DFT results

Compound	Symmetry	Case	measured	Functional	Remark	Result
Ba2AuTe2F2	P-4m2, no. 115	Sb-on-Te substitution (SbTe), 1 of 8 replaced	-	r²SCAN	-	substitution energy 1.0 eV
YScAsTe	R3m, rhombohedral	(11-20) surface, 8.0-Å-thick slab	-	optPBE-vdW	-	work function 3.8 eV
PtAg$_{15}$	P-6m2, hexagonal	Vac$_\text{Ag}^{0}$ (site 2 of 5), 32-atom host supercell	-	HSE	-	density of states within about 0.4 eV of the Fermi level 0.256 states/eV per atom
Zr$_{2}$PtPd	Pmn2$_{1}$, orthorhombic	-	-	HSE	-	formation energy -1.0 eV/atom
ordered Cd$_{0.2}$Zn$_{0.8}$S$_{0.4}$Se$_{0.6}$	R3m, rhombohedral	(11-20) surface, 6.0-Å-thick slab	-	r²SCAN	-	electron affinity 3.6 eV
LaRhSi	P2$_{1}$3, cubic	Ge$_\text{Si}$, site fraction 1/8	-	HSE	doubtful: it includes the strain energy of another functional's geometry	substitution energy 0.3 eV
Ag2HgSnSe4	Pmn21	Au substituting for Hg, 1 in 4	-	r²SCAN	-	calculated gap between filled and empty levels 0.000 eV
CuGaTeS	Cc, monoclinic	-	-	r²SCAN	-	onset of strong absorption (10 per μm) 1.844 eV; reflectance at 589 nm 36.89 %; refractive index at 589 nm 3.704; extinction coefficient at 589 nm 1.161; refractive index at 193 nm 2.003; extinction coefficient at 193 nm 2.036
Ta4NbV3C8	Pmm2	P substituting for C (site 4 of 6), 1 in 16	-	HSE	-	substitution energy 1.9 eV
Zr$_{2}$PdZn$_{2}$	P4/mbm, tetragonal	Zn$_\text{Pd}^{0}$, 30-atom simulation cell, with respect to the elemental phases	-	PET-OMAD-S (machine-learned potential)	-	formation energy 0.7 eV
MgCdTe2	Pmc21	(110) surface, 15.8 Å film	-	BLYP+D3(BJ)	-	electron affinity 3.4 eV
Ti$_{2}$NbZn	I4/mmm, tetragonal	N$_\text{i}^{0}$, 36-atom simulation cell, with respect to the elemental phases	-	GGA-PBEsol	-	formation energy -2.8 eV
In2Sn7	P-31m	(10-10) surface, 19.7 Å film	-	DFT-LDA	doubtful: it includes the strain energy of another functional's geometry	surface energy 0.6 J/m2
YScN$_{2}$	R3m, rhombohedral	N$_\text{i}^{0}$, 48-atom simulation cell, with respect to the elemental phases	-	SevenNet-0 (machine-learned potential)	-	formation energy 2.3 eV
Mn$_{2}$CoSi	I4/mmm, tetragonal	Co$_\text{Si}^{0}$, 32-atom simulation cell, with respect to the elemental phases	-	r²SCAN	doubtful: the cell may not be fully relaxed	formation energy 1.3 eV
Y$_{6}$ZrO$_{12}$	R-3, rhombohedral	Vac$_\text{O}^{0}$ (next to 3 Y and 1 Zr), 38-atom host supercell	-	r²SCAN+D3(BJ)	-	density of states within about 0.4 eV of the Fermi level 0.632 states/eV per atom
cadmium selenide	P4$_{2}$/mnm, tetragonal	(100) surface, 11.1-Å-thick slab	CdSe (hexagonal, P63mc): electron affinity = 4.95 eV	HSE	-	electron affinity 4.2 eV
dimolybdenum carbide	-	slab model of the (11-20) surface, t ≈ 10 Å, outermost Mo atoms replaced with Cr	-	GGA-PBEsol	-	density of states within about 0.2 eV of the Fermi level 0.779 states/eV per atom; spin polarisation near the Fermi level 22.12 %; largest spin moment on one atom 1.515 μB
La8RuIrPt2	P2/m	neutral Ru-on-Pt antisite, 24-atom cell, from the pure elements	-	GGA-PBEsol	-	formation energy 1.4 eV
Co$_{2}$ZrSi$_{2}$	I4/mmm, tetragonal	vanadium-for-Zr substitution, site fraction 1/5	-	GGA-PBEsol	-	density of states within about 0.4 eV of the Fermi level 0.607 states/eV per atom; spin polarisation near the Fermi level 4.22 %; net spin moment of the cell 0.838 μB; largest spin moment on one atom 0.869 μB
U$_{2}$Co$_{3}$Si	P6$_{3}$/mmc, hexagonal	-	-	PBEsol+SOC	-	density of states within about 0.4 eV of the Fermi level 1.611 states/eV per atom; largest spin moment on one atom 0.129 μB; largest orbital moment on one atom, in size 0.067 μB
nickel(II) dicyanamide	P4$_{2}$/mnm, tetragonal	-	NiC4N6 (Pnnm): ordered moment = 2.21 μB (for Ni, neutron powder diffraction)	r²SCAN+rVV10	-	largest spin moment on one atom 1.678 μB
RhAg$_{2}$In	P4/mmm, tetragonal	-	-	mBEEF	-	density of states within about 0.4 eV of the Fermi level 0.273 states/eV per atom
TaVO$_{5}$	Pnma, orthorhombic	-	-	GGA-PBEsol	-	formation energy -2.7 eV/atom
PbCdBr$_{2}$I$_{2}$	C2/m, monoclinic	two-dimensional structure, 1 layer thick	-	r²SCAN+D3(BJ)	doubtful	hole mass (harmonic mean over directions) 0.855 m_e
Bi$_{5}$SbSe$_{3}$Te$_{6}$	Cm, monoclinic	two-dimensional structure, 1 layer thick	-	r²SCAN+D3(BJ)	-	cleavage energy 0.3 J/m2
Fe14CoNi	I4/mmm	-	-	GGA-PBEsol	-	formation energy 0.0 eV/atom
Zr$_{4}$VCN$_{4}$	I4mm, tetragonal	(110) surface, 9.0-Å-thick slab	-	r²SCAN	-	mean distance to the nearest neighbour 2.161 Å; distance between the film's outermost nuclei 6.969 Å; shortest distance between two atoms 2.067 Å
CoTeBr	Pmmn, orthorhombic	Te$_\text{Co}^{0}$, 24-atom simulation cell, with respect to the elemental phases	-	rVV10	-	formation energy 1.2 eV
V$_{2}$Pd$_{5}$	C2/c, monoclinic	-	-	HSE	-	density of states within about 0.4 eV of the Fermi level 0.464 states/eV per atom; spin polarisation near the Fermi level 18.38 %; largest spin moment on one atom 1.963 μB
Ca$_{3}$YZr$_{2}$N$_{6}$	C2/m, monoclinic	(010) surface, 10.0-Å-thick slab	-	r²SCAN+D3(BJ)	-	surface energy 2.3 J/m2
Si$_{4}$CGe$_{3}$	I-42m, tetragonal	(100) surface, 13.1-Å-thick slab	-	HSE	-	ionization energy 5.1 eV